First-principles data

Ca2Hf7O16 (R-3) / r²SCAN (on a learned potential's structures, which DFT didn't relax again where its forces were small, with any size correction from that potential's own relaxations) / diffusion barrier of oxygen vacancies along the easiest route: 1.32 eV
TcCoB (Pnma, No. 62) / DFT-r2SCAN / ΔE_f: -0.26 eV atom⁻¹
Rh₇CuGe₈ (Cm, No. 8) / DFT-r2SCAN / shear modulus: 75 GPa / Young's modulus of elasticity: 197 GPa
TaMo₂C₃ (P6₃/mmc, No. 194) / DFT-r2SCAN / atomic volume: 10.6 Å³/atom
Cu₄Si₄As₄SeS₃ (R3m, No. 160), (10-14) facet / DFT-r2SCAN (remark: may be polar) / surface formation energy: 0.67 J/m^2
Zr₄TiC₅ (C2/m, No. 12) / DFT-r2SCAN / equilibrium crystal shape (ECS) elongation: 1.01 / Wulff shape flatness: 1 / area fraction of the dominant facet family in the Wulff shape: 67 % / surface energy weighted by Wulff facet area fractions: 1.68 J/m^2 / nanoparticle formation energy (size 5 nm): -0.756 eV atom⁻¹ / equilibrium crystal shape (ECS) sphericity Ψ: 0.81
Li5InTe3 (Pnma) / DFT-HSE06 / theoretical minimum direct band gap: 2.28 eV / theoretical fundamental gap including spin–orbit effects: 1.94 eV
Ca₃Sb₂Br₆ (R-3m, No. 166) / vdW-DF3-opt2 / atomic volume: 32.6 Å³/atom
alacranite (As₈S₉) / r²SCAN+rVV10 / atomic volume: 25.2 Å³/atom; vs measured: volume 24.85 Å³/atom (diffraction)
ZnAlSbTe (R3m, No. 160) / HSE06+D3 / atomic volume: 27.8 Å³/atom
RbY₂Ti₂TaO₁₀ (P2₁/c, No. 14) / DFT-HSE06 / theoretical minimum direct band gap: 4.72 eV
Sr₂MgN₂ (I4/m, No. 87) / DFT-HSE06 / theoretical band gap: 0.09 eV
Ni₈Nb₁₅WO₄₈ (P1, No. 1) / r²SCAN+U (remark: the magnetic order is undecided) / net spin moment: 0.04 μ_B/atom
Ti₄CuAu₃ (Pmm2, No. 25) / DFT-r2SCAN / atomic volume: 16.2 Å³/atom
Y₄Ga₂O₉ (C2/m, No. 12), (110) facet / DFT-r2SCAN / surface formation energy: 0.98 J/m^2
AgMgGe₂₂O₄₇ (Pm, No. 6) / DFT-r2SCAN / ΔE_f: -1.73 eV atom⁻¹
CsBa20O20 (Cmmm) / r²SCAN+rVV10 / theoretical band gap: 0.00 eV
LiPb₄GdTh₆Cl₃₆ (P1, No. 1) / r²SCAN+rVV10 / ΔE_f: -2.21 eV atom⁻¹
Hg2Cd2TeSe3 (P-4m2) / r²SCAN+rVV10 / shear modulus: 13 GPa / Young's modulus of elasticity: 36 GPa
Ca(BF₄)₂ (calcium tetrafluoroborate) (P4/nnc, No. 126) / DFT-r2SCAN / bulk modulus K: 25 GPa
Zn₅Sb₄O₁₅ (P3c1, No. 158) / DFT-r2SCAN / mass density: 6.69 g/cm³ / E_compound − E_competing phases: 57 meV/atom / cohesive energy: 4.07 eV atom⁻¹
CuMn₂O₄ (copper manganite) (Imma, No. 74) / r²SCAN+U / ΔE_f: -1.65 eV atom⁻¹
Li₄Sr₄Sb₃As (Pm, No. 6) / r²SCAN+rVV10 / ΔE_f: -1.15 eV atom⁻¹
Hf₂ZrSi₂Se (Pmmn, No. 59) / DFT (LDA) / ΔE_f: -1.06 eV atom⁻¹